MgCd3Hg2Te6 (space group C2) by PBEsol -> theoretical Eg (direct) 0.406 eV
TlBiF₆ (space group R-3) by HSE06 -> theoretical Eg (direct) 4.500 eV, hole conductivity effective mass (directional harmonic mean) 1.230 m₀
HfSi6CGe6 (space group Cm) by HSE06 (remark: doubtful) -> theoretical Eg (direct) 0.400 eV
TaYN₂O (space group P4mm), at 2.5 GPa by HSE06 -> theoretical Eg (direct) 2.281 eV, hole conductivity effective mass (directional harmonic mean) 0.469 m₀; vs lab value: TaYN2O (alloy, Pnma) at ambient pressure: band gap = 2.1 eV (diffuse reflectance)
MgK₂Cl₂I₂ (space group I4/mmm), at 1.5 GPa by MN12-SX -> theoretical Eg (direct) 5.022 eV, median optical excitation energy 9.314 eV
MgCd2Zn2O5 (space group I-4m2), -1.6% biaxial strain in the (001) plane by vdW-DF2 -> theoretical Eg (direct) 0.658 eV
C₆H₁₄N₄O₄Te₂ (space group P-1), at 2 GPa by DD-RSH-CAM -> theoretical Eg (direct) 3.694 eV
ZnCN₂ (space group R-3m) by MN12-SX -> theoretical Eg (direct) 4.401 eV
CS₂ (space group P4₂/mnm), at 1.5 GPa by HSE06+D3(BJ) -> theoretical Eg (direct) 3.441 eV
LaNa₂SbTe₃S (space group Pm) by AM05 -> theoretical Eg (direct) 1.497 eV
PbTl₂Br₄ (space group C2/m) by PBEsol -> theoretical Eg (direct) 1.777 eV
Ruddlesden-Popper TiSr₂O₄, +4.5% uniaxial strain along [110], other dimensions held by GLLB-SC -> theoretical Eg (direct) 4.109 eV
Li3TaS3Te (space group R3m) by HSE06 -> theoretical Eg (direct) 3.785 eV, hole conductivity effective mass (directional harmonic mean) 1.743 m₀
In2Ga2AlSb5 (space group C2221), +1% biaxial strain in the (001) plane by SCAN0 -> theoretical Eg (direct) 1.079 eV
KLuS2 (space group P63/mmc) by HSE03 -> theoretical Eg (direct) 4.021 eV, hole conductivity effective mass (directional harmonic mean) 0.611 m₀
Ge₂SiN₄ (space group I-42d), -1% uniaxial strain along [001] by r2SCAN -> theoretical Eg (direct) 3.216 eV
LaScAl2O6 (space group P-3m1), +0.5% uniaxial strain along [11-20] by PBE0 -> theoretical Eg (direct) 6.075 eV, median optical excitation energy 11.88 eV
BiNaSTe (space group R3m) by r2SCAN -> theoretical Eg (direct) 1.857 eV
Sc₂STe₂ (space group Cm) by optB88-vdW (remark: doubtful: the gap is so narrow that the bands may be crossed or inverted) -> theoretical Eg (direct) 0.181 eV
NaHF₂ (space group R-3m) by HSE06 -> theoretical Eg (direct) 9.100 eV
WLiCsO₄ (space group I-4) by HSE06 -> theoretical Eg (direct) 6.285 eV
Rb2K2AgAuP2 (space group Pm), -1.5% biaxial strain in the (010) plane by M06 -> theoretical Eg (direct) 2.419 eV
Mg₃S₂Se (space group R3m) by r2SCAN+SOC -> theoretical Eg (direct) 3.381 eV
Al₆ScBN₈ (space group P3m1) by HISS+SOC -> theoretical Eg (direct) 4.928 eV
Cs2CeI6 (space group P-3m1) by HSE06 -> theoretical Eg (direct) 1.883 eV, hole conductivity effective mass (directional harmonic mean) 0.872 m₀
Sn2ZrSSe5 (space group P3m1) by HSE06 -> theoretical Eg (direct) 1.600 eV
AlInCu₂O₄ (space group P2/m) by PBEsol+D3(BJ) -> theoretical Eg (direct) 1.219 eV
NaNCO (space group R3m) by LDA -> theoretical Eg (direct) 4.356 eV
C₃H₅NTe₂ (space group P-1), on the lattice of C3H5NSe2 by HSE06+D3(BJ) -> theoretical Eg (direct) 2.278 eV
CTe₂ (space group P4₂/mnm) by HSE06+D3 -> theoretical Eg (direct) 1.939 eV
zircon-type ScVO4 (space group I41/amd), +2% biaxial strain in the (001) plane by HSE06 -> theoretical Eg (direct) 4.287 eV, strain energy 7.106 meV/atom, avg. in-plane stress (+ = tension) 4.932 GPa; vs lab value: unstrained ScVO4 (I41/amd): optical gap = 3.49 eV (77 K, lowest band of the luminescence excitation spectrum)
Cd₄ZnS₄Se (space group P1), -1.5% uniaxial strain along [010] by sX-LDA -> theoretical Eg (direct) 1.722 eV